compound & symmetry & case & theory & result & expt. \\
\hline
Ga2SiS & I-42d, no. 122 & - & perturbation theory (r2SCAN) & electronic permittivity, as AMSET was given it 10.2 & - \\
Pd4Cu3 & C2/m, no. 12 & (112) surface plane & r²SCAN & surface energy 1.5 J/m2 & - \\
VCo2Ni & R-3m, no. 166 & (02-21) surface plane & r²SCAN & work function 4.7 eV & - \\
MgGaF5 & C2221 & (010) surface, sites: 1 & the study of adsorption in the RPA (on RPBE's orbitals and r2SCAN's structures) & adsorption energy of H2O in the RPA -1.52 eV & - \\
KCuZrS3 & Cmcm, no. 63 & - & r²SCAN & lattice thermal conductivity along a at 300 K by the Boltzmann equation in r2SCAN 4.01 W/(m K); lattice thermal conductivity along b at 300 K by the Boltzmann equation in r2SCAN 0.82 W/(m K); lattice thermal conductivity along c at 300 K by the Boltzmann equation in r2SCAN 2.81 W/(m K); free path beyond which half of the heat is carried at 300 K by the Boltzmann equation in r2SCAN 12.3 nm; mean lattice thermal conductivity with one isotope of each element at 300 K by the Boltzmann equation in r2SCAN 2.57 W/(m K); share of the heat-carrying phonons' scattering that is by four-phonon collisions at 300 K by the Boltzmann equation in r2SCAN 17.7 % & - \\
Sn2O3 & P21/c & - & HSEsol & computed least direct gap 2.74 eV; density 6.47 g/cm³; energy above competing phases 22 meV/atom & - \\
La2BeO4 & Pnma, no. 62 & temperature: 300, grain: 20, mass of: La, mass: 88.9 & Boltzmann equation in the hybrid HSE06, with La's mass set to 88.9 & mean lattice thermal conductivity at 300 K by the Boltzmann equation in HSE06, with one element's mass changed 4.17 W/(m K); lattice thermal conductivity in its best direction at 300 K by the Boltzmann equation in HSE06, with one element's mass changed 6.03 W/(m K); lattice thermal conductivity in its worst direction at 300 K by the Boltzmann equation in HSE06, with one element's mass changed 3.20 W/(m K); ratio of the best direction's lattice thermal conductivity to the worst's at 300 K by the Boltzmann equation in HSE06, with one element's mass changed 1.88; mean lattice thermal conductivity with one isotope of each element at 300 K by the Boltzmann equation in HSE06, with one element's mass changed 4.18 W/(m K); mean width of the phonons, as a share of their frequency, at 300 K by the Boltzmann equation in HSE06, with one element's mass changed 2.50 % & - \\
La2PtSi2 & C2/m, no. 12 & (20-1) surface plane & r²SCAN & work function 2.2 eV & - \\
ScInO3 & P63cm & - & r²SCAN & volume 13 Å³/atom & - \\
CuHgInTe3 & Cm, no. 8 & - & HSE06+D3 & computed least direct gap 0.69 eV; computed band gap with spin-orbit coupling 0.47 eV; density 6.94 g/cm³; energy above competing phases 7 meV/atom & - \\
SrSnTeO6 & P312, no. 149 & - & HSE06 & birefringence at 193 nm on HSE06's bands 0.090; refractive index at 193 nm on HSE06's bands 2.06 & - \\
La2CdIn5 & I4/mmm, no. 139 & - & r2SCAN+rVV10 & bulk modulus 59 GPa & - \\
SrTa2O6 & Pnma, no. 62 & - & r2SCANh & computed least direct gap 4.68 eV; computed band gap with spin-orbit coupling 4.65 eV; density 7.68 g/cm³; energy above competing phases -30 meV/atom & band gap 4.4 eV (orthorhombic), band gap 4.4 eV (powder, diffuse-reflection absorption spectroscopy) \\
Fe3Co4Al & Im-3m & - & r²SCAN & formation energy -0.3 eV/atom & - \\
V2MoRe & Fm-3m, no. 225 & - & r²SCAN & magnetic moment 0.0 μB/atom & - \\
Zr2Co12P7 & P-6, no. 174 & (10-10) surface plane & r²SCAN & surface energy 2.0 J/m2 & - \\